| Formula | Space group | Functional | Result | measured |
|---|---|---|---|---|
| MgZr₃Cu₄ | I4/mmm | r2SCAN | incompressibility 116 GPa | - |
| La3Ag4P4O2 | I4/mmm | r2SCAN | formation enthalpy -1.43 eV/atom | - |
| Ca2MgGa3 | Cm | r2SCAN | average Ca Bader charge 1.33 e; average Mg Bader charge 1.29 e; average Ga Bader charge -1.32 e | - |
| Pd₂VTe₆ | C2/m | r2SCAN+rVV10 | mean Bader basin volume V_Bader of Pd 18.0 Å3; mean Bader basin volume V_Bader of V 12.1 Å3; mean Bader basin volume V_Bader of Te 30.2 Å3 | - |
| TaFe₄Pd | F-43m | r2SCAN | incompressibility 198 GPa | - |
| Ca₅Sn₃ | I4/mcm | r2SCAN | plasma frequency ω_p 2.12 eV; RMS Fermi velocity 2.74 ×10⁵ m/s; resistivity–mean free path product (ρλ) 42.9 ×10⁻¹⁶ Ω m²; lowest plasma frequency ω_p 1.19 eV; largest principal plasma frequency 3.26 eV; best-axis ρλ 25.4 ×10⁻¹⁶ Ω m² | - |
| Ti₃IrSe₈ | R-3m | r2SCAN+rVV10 | CIELAB lightness 66; a* 8; yellowness (b*) 7; CIELAB chroma C* 11 | - |
| SrNi5Sn2 | Immm | r2SCAN | density of states at the Fermi level 0.87 per eV per atom | - |
| AgCuSn₂Se₄ | Fmm2 | r2SCAN+rVV10 | average interband ε₂ between 800 and 2500 nm 7.3 | - |
| RbAgFeCl₅ | C2/c | r2SCAN+U+rVV10 | minimum iron–chlorine bond distance d_min 2.21 Å; minimum silver–chlorine bond distance d_min 2.42 Å; minimum rubidium–chlorine bond distance d_min 3.21 Å | - |
| Pr5As2O10Cl | C2/m | r2SCAN | density of states effective mass for electrons 0.80 m_0; electron effective density of states (Nc) at 300 K 1.8e+19 cm^-3; energy of the next conduction band above the lowest one 0.41 eV; effective mass of a hole (m*_h) 4.9 m_0; effective hole mass for density of states calculations 7.4 m_0; effective density of states for holes at T = 300 K 5.1e+20 cm^-3 | - |
| Pm₆NiSi₂S₁₄ | P3 | r2SCAN | minimum silicon–sulfur bond distance d_min 2.09 Å; minimum nickel–sulfur bond distance d_min 2.52 Å; minimum promethium–sulfur bond distance d_min 2.78 Å | - |
| Pa₂O₂Se | P-3m1 | r2SCAN | average Pa Bader charge 2.11 e; average O Bader charge -1.39 e; average Se Bader charge -1.44 e | - |
| chalcopyrite zinc germanium arsenide | I-42d | r2SCAN | occupation n_3d per Zn atom 10; centre of gravity of the occupied Zn 3d states with respect to the top of the valence band -7.11 eV; occupation n_4s per Ge atom 1.3; centre of gravity of the occupied Ge 4s states with respect to the top of the valence band -9.64 eV; occupation n_4p per Ge atom 2.4; occupation n_4s per As atom 1.7 | - |
| Rb2GdCl5 | Pnma | r2SCAN+rVV10 | mean Bader basin volume V_Bader of Rb 26.2 Å3; mean Bader basin volume V_Bader of Gd 16.3 Å3; mean Bader basin volume V_Bader of Cl 31.8 Å3 | - |
| Cs5Au2HCl | Cmcm | r2SCAN+rVV10 | formation enthalpy -0.67 eV/atom | - |
| MgRh₂CuB | P4/mmm | r2SCAN | average Mg Bader charge 1.61 e; average Rh Bader charge -0.74 e; average Cu Bader charge 0.00 e; average B Bader charge -0.13 e | - |
| Ti₃VC₂As₂ | P3m1 | r2SCAN | unscreened intraband plasma energy 3.01 eV; unscreened plasma energy (minimum over polarisation directions) 2.95 eV; lowest plasmon energy ħω_pl 20.92 eV; absorptance averaged over the solar spectrum in the opaque limit 46 %; light transmittance τ_v of a 10 nm layer 30 %; width of the photon-energy range with hyperbolic dispersion 0.00 eV | - |
| La₂Mg₁₆Sn | R3m | r2SCAN | volume per atom 24.6 Å³ per atom | - |
| La5Sn2NTe | P4/mmm | r2SCAN+rVV10 | V_zz(Sn) -0.14 ×10²¹ V/m²; asymmetry parameter of the electric field gradient at Sn 0.00; V_zz(N) 4.58 ×10²¹ V/m²; asymmetry parameter of the electric field gradient at N 0.00; magnitude of the N quadrupole coupling constant 2.26 MHz; highest-frequency N NQR line 1.70 MHz | - |
| Cs3Li2PuBr9 | P-3m1 | r2SCAN+rVV10 | spacing between the uppermost valence band and the next one of like spin 0.00 eV | - |
| BaCuAsSe₃ | P2₁/m | r2SCAN+rVV10 | hydrostatic pressure coefficient of the energy gap 60.3 meV/GPa; calculated volume deformation potential of the band gap a_V -2.83 eV; calculated hydrostatic deformation potential of the lowest direct gap (dE/d ln V) -3.28 eV; bulk modulus under hydrostatic loading 46.9 GPa | - |
| ordered KHg₀.₅Zn₁.₅F₆ | C2/m | r2SCAN | formation enthalpy -2.26 eV/atom | - |
| Y5Rh19P12 | P-62m | r2SCAN | Y-4d N(E_F) per eV per Y atom 0.66; Rh-4d N(E_F) per eV per Rh atom 0.92; P-3p N(E_F) per eV per P atom 0.33 | - |
| La₆InTe₅ | C2/m | r2SCAN+rVV10 | La-5d N(E_F) per eV per La atom 0.69; La-4f N(E_F) per eV per La atom 0.14; In-5s N(E_F) per eV per In atom 0.003; In-5p N(E_F) per eV per In atom 0.35; Te-5s N(E_F) per eV per Te atom 0.004; Te-5p N(E_F) per eV per Te atom 0.065 | - |
| MgNiPt2O6 | Cmmm | r2SCAN+U | energy separation ΔE to the next valence band 0.21 eV | - |
| SrCuMg₃₀O₃₂ | P4/mmm | r2SCAN+U | ΔE_hull 47 meV per atom; density 3.77 g/cm³ | - |
| CuIn5Te8 | C2 | r2SCAN | r2SCAN-calculated gap in the absence of spin-orbit effects 0.56 eV | CuIn5Te8 (alloy, I-42m): band gap 0.94 eV (UV-vis absorption) |
| Ca2CoAlO5 | P1 | r2SCAN+U | electron effective mass m_e* at 2° from a 1.3 m_0; electron effective mass at 5° from the b axis 2.4 m_0; effective electron mass at 4° to the ab-plane normal 5.0 m_0 | - |
| Y3IrAu2 | P4/mmm | r2SCAN | R(450 nm) 34 %; R(550 nm) 36 %; R(633 nm) 50 %; R(650 nm) 54 % | - |
| Sr₂Cu₄ZnGe₃ | P-4m2 | r2SCAN | R(450 nm) 47 %; R(550 nm) 57 %; R(633 nm) 63 %; R(650 nm) 63 % | - |
| NaBiCu₂F₈ | I422 | r2SCAN | spacing between the uppermost valence band and the next one of like spin 0.00 eV | - |